1. beryllium selenide BeSe [P-3m1, No. 164]: rev-vdW-DF2 lowest optical-branch frequency at the BZ center (negative for an imaginary mode) 88.52 cm⁻¹, orientation-averaged phonon thermal conductivity at room temperature 35.17 W/m-K, κ_L (⊥ c, 300 K) 51.51 W/m-K, lattice contribution to the c-axis thermal conductivity at room temperature 2.494 W/m-K, mean κ_lat of the monoisotopic crystal at room temperature 40.44 W/m-K
2. Mg5Zn intermetallic [R32, No. 155]: LAK cell volume per atom 20.8 Å³/atom
3. Zn3Y [Pm-3m]: r²SCAN density 6.243 g/cc, mean distance to the closest neighbouring atom 2.993 Å, lattice parameter a 4.232 Å, average distance from the Zn site to its 12 nearest neighbors 2.993 Å
4. magnesium mercury zinc oxide Mg4HgZnO6 [P-3m1, No. 164]: vdW-DF3-opt2 hole conductivity effective mass (directional harmonic mean) 1.192 m0
5. γ-As2Rh2Sr, +3.6% uniaxial deformation along [001]: r²SCAN (remark: without LO-TO splitting) highest phonon wavenumber at q = 0 (without LO–TO splitting) 251 cm⁻¹
6. magnesium aluminum selenide MgAl2Se4 [Fd-3m, No. 227]: HSE06 lowest optical-branch frequency at the BZ center (negative for an imaginary mode) 91.16 cm⁻¹
7. Cu2SSe2Sn [Cmc21, No. 36]: HSE06 calculated VBM–CBM gap 0.62 eV
8. ordered TiIn0.5Al0.5 [I-4m2, No. 119]: rev-vdW-DF2 cell volume per atom 17.9 Å³/atom
9. sodium lithium telluride NaLiTe [F-43m, No. 216]: PET-OMat-S (machine-learned potential) ΔE_mix vs. Fm-3m Li2Te and Fm-3m Na2Te 49.03 meV/atom
10. D022 Pt3V, -0.75% uniaxial deformation along [110]: MEAM (force field) cell volume per atom 14.5 Å³/atom; vs measured: unstrained Pt3V (I4/mmm): volume 14.36 Å³/atom (diffraction)
11. ScAgO2 [P63/mmc]: GW (G0W0@PBE) calculated VBM–CBM gap 3.54 eV; vs measured: ScAgO2 (R-3m): optical gap 3.8 eV (powder, diffuse reflectance)
12. CGe4Sn [Imm2, No. 44], pressurized to 3 GPa: SevenNet-l3i5 (machine-learned potential) cell volume per atom 20.3 Å³/atom
13. InAsS [P21/m], +0.8% uniaxial strain along [100]: BEEF-vdW lowest optical-branch frequency at the BZ center (negative for an imaginary mode) 43.61 cm⁻¹
14. BrGaI2 [P-1, No. 2]: MS-PBEl conduction-band effective mass 1.37 m0
15. iron nitride FeN2 [Pnnm, No. 58], constrained to the RuN2 lattice: r²SCAN (remark: doubtful) lowest optical-branch frequency at the BZ center (negative for an imaginary mode) 153.2 cm⁻¹
16. Ag3NbS2Te2 [C2, No. 5]: PBEsol E_f -0.21 eV per atom
17. NOS2 [P-1, No. 2]: r²SCAN+D3(BJ) (remark: doubtful) lattice parameter a 4.097 Å
18. Ti2NbV2Fe [C2/m], -1.5% biaxial strain in the (100) plane: PET-OMat-S (machine-learned potential) cell volume per atom 15.1 Å³/atom
19. TaPd2 intermetallic [Immm, No. 71], -2.25% (100) biaxial strain, out-of-plane dimension fixed: WC electronic DOS in a window of about ±0.2 eV centered on the Fermi energy 0.561 states/eV per atom, ⟨v_F⟩ 5.199 10⁵ m/s
20. AsHKNa [P3m1, No. 156], constrained to the KNaPH lattice: HSE06 calculated minimum direct band gap 2.001 eV
21. nickel copper sulfide NiCuS2 [P-4m2, No. 115]: HISS calculated VBM–CBM gap 0.00 eV
22. zinc manganese iodide Zn2MnI6 [P-31m, No. 162]: rVV10 bulk modulus B 22 GPa
23. CdCl6Ge2 [C2/m, No. 12]: r²SCAN+rVV10+SOC E_f -1.07 eV per atom
24. GaNbO4 [I-4m2]: PET-OMat-S+D3(BJ) (machine-learned potential) lowest optical-branch frequency at the BZ center (negative for an imaginary mode) 124.7 cm⁻¹, orientation-averaged phonon thermal conductivity at room temperature 4.938 W/m-K, κ_L (⊥ c, 300 K) 6.473 W/m-K, lattice contribution to the c-axis thermal conductivity at room temperature 1.868 W/m-K, mean κ_lat of the monoisotopic crystal at room temperature 4.942 W/m-K